Calculated properties

NaAlSi (P4/nmm), -1% biaxial strain in the (110) plane / GGA-PBE / lowest optical phonon at the zone centre (negative if imaginary): 101.8 cm⁻¹
LuTaO4 (P2/c), -1.5% biaxial strain in the (001) plane / GGA-PBE / volume: 12.3 Å³ per atom [measured: unstrained LuTaO4 (P2/c): volume 11.92 Å³/atom (diffraction)]
chalcopyrite MgSiN2 (I-42d) / PET-OMAD-S+D3(BJ) (machine-learned potential) (remark: without LO-TO splitting) / highest zone-center phonon frequency: 873 cm⁻¹ [measured: MgSiN2 (wurtzite-derived orthorhombic, Pna21): highest zone-centre phonon 1026 cm⁻¹ (powder, Raman)]
Sr<sub>2</sub>ZrTiO<sub>6</sub> (No. 38), relaxed from orthorhombic Amm2 / r²SCAN / lowest optical phonon at the zone centre (negative if imaginary): 77.13 cm⁻¹
Mn<sub>3</sub>Ir (No. 194), -0.75% strain applied along the [1-100] axis / GGA-PBE / density of states within about 0.2 eV of the Fermi level: 1.109 states/eV per atom / energy relative to the unstrained cell: 0.775 meV/atom / uniaxial stress, positive in tension: -2.909 GPa
Ga<sub>5</sub>InAs<sub>6</sub> (No. 156) / GGA-PBEsol / shear modulus (Hill average): 37.02 GPa / Young's modulus (Hill average): 93.59 GPa / elastic constant C11: 121.1 GPa / elastic constant C12: 42.49 GPa / elastic constant C13: 34.18 GPa / elastic constant C33: 131.2 GPa
Pt6GaSb (P4/mmm) / PET-OMAD-S (machine-learned potential) (remark: without LO-TO splitting) / highest zone-center phonon frequency: 180 cm⁻¹
Ta<sub>3</sub>NbC<sub>4</sub> (No. 65) / MACE-MPA-0 (machine-learned potential) / lowest optical phonon at the zone centre (negative if imaginary): 84.42 cm⁻¹
Mn<sub>3</sub>AuZn<sub>2</sub> (No. 65), +1.6% [001] uniaxial strain, lateral dimensions fixed / GGA-PBEsol / net magnetic moment: 1.63 μB per atom
In<sub>2</sub>Ga<sub>3</sub>AlP<sub>6</sub> (No. 8), -3% strain applied along the [010] axis / GGA-PBEsol / energy relative to the unstrained cell: 7.465 meV/atom / uniaxial stress, positive in tension: -3.677 GPa
Zn<sub>6</sub>S<sub>4</sub>SeTe (No. 156) / Stillinger-Weber (force field) / bulk modulus: 100 GPa
VNbC2 (P-6) / GGA-PBEsol (remark: doubtful: it includes the strain energy of another functional's geometry) / formation energy: -0.01 eV per atom
hexagonal MoP / PBE+rVV10L / density of states at the Fermi level: 0.392 states/eV per atom / mean Fermi velocity: 6.170 10⁵ m/s
rock-salt SiC (No. 225) / GGA-PBE (remark: without LO-TO splitting) / highest zone-center phonon frequency: 388 cm⁻¹ [measured: SiC (3C (zinc blende), F-43m): highest zone-centre phonon 797.5 cm⁻¹ (292 K, FTIR reflectance)]
Hg3Zn2SeTe4 (R3m), -1.5% biaxial strain in the (0001) plane, other dimensions held / Stillinger-Weber (force field) / energy relative to the unstrained cell: 4.536 meV/atom / mean in-plane stress, positive in tension: -1.611 GPa
LiNbS<sub>3</sub> (No. 99) / GGA-PBEsol (remark: without LO-TO splitting) / highest zone-center phonon frequency: 515 cm⁻¹
HfTiTe<sub>4</sub> (No. 115) / GGA-PBEsol (remark: doubtful) / density of states within about 0.2 eV of the Fermi level: 0.354 states/eV per atom
TaSeTe (P-6m2) / rev-vdW-DF2 / density: 8.784 g/cm³ / mean distance to the nearest neighbour: 2.708 Å / lattice constant a: 3.542 Å / lattice constant c: 13.48 Å / mean distance from the Ta site to its 6 nearest neighbours: 2.708 Å
FeB2 (Pnma), -1% biaxial strain in the (010) plane / PET-OMat-S+D3(BJ) (machine-learned potential) / energy relative to the unstrained cell: 2.990 meV/atom / mean in-plane stress, positive in tension: -6.916 GPa
PbZnSSe (P3m1) / GGA-PBE / volume: 29.2 Å³ per atom
NiAs-type PdSb / GGA-PBE / volume: 21.1 Å³ per atom [measured: volume 20.10 Å³/atom (diffraction)]
Cd2AsBr (P3m1) / GGA-PBE / elastic constant C44: 3.34 GPa
W<sub>3</sub>Re (No. 223), ε<sub>biax</sub> = -1.5% in the (001) plane / GGA-PBEsol / calculated band gap: 0.00 eV [measured: unstrained W3Re (A15, Pm-3n): band gap 0 eV (a metal, no gap)]
Cd<sub>2</sub>SeTe (No. 115) / GGA-PBEsol / calculated band gap: 0.40 eV
Mn<sub>2</sub>PbBi (No. 38) / GGA-PBE / largest spin moment on one atom: 3.430 μB
Sn<sub>2</sub>CGe (No. 31), P = 2 GPa / GGA-PBEsol / longest distance from Ge to its first shell of neighbours: 2.609 Å / change in volume: -2.420 %
In4TeSeS2, sheet, +2% uniaxial strain in its plane, at right angles to a shortest lattice vector, other dimensions held / HSE06@PBE (remark: doubtful) / electron affinity: 4.35 eV
Ge2HfTiO6 (Fm-3m) / AM05 / mean electron effective mass: 0.28 electron masses
Ge<sub>3</sub>As<sub>4</sub> (No. 159) / GGA-PBEsol / volume: 24.3 Å³ per atom
Hg<sub>5</sub>S<sub>3</sub>Te<sub>2</sub> (No. 139) / LDA / formation energy: -0.09 eV per atom
MgSnO<sub>2</sub> (No. 11) / HSE06@PBE / calculated band gap: 2.67 eV
TiPtS<sub>2</sub>Se<sub>2</sub> (No. 164), ε<sub>biax</sub> = +3% in the (0001) plane / r2SCAN+rVV10 (remark: doubtful) / density of states within about 0.2 eV of the Fermi level: 0.280 states/eV per atom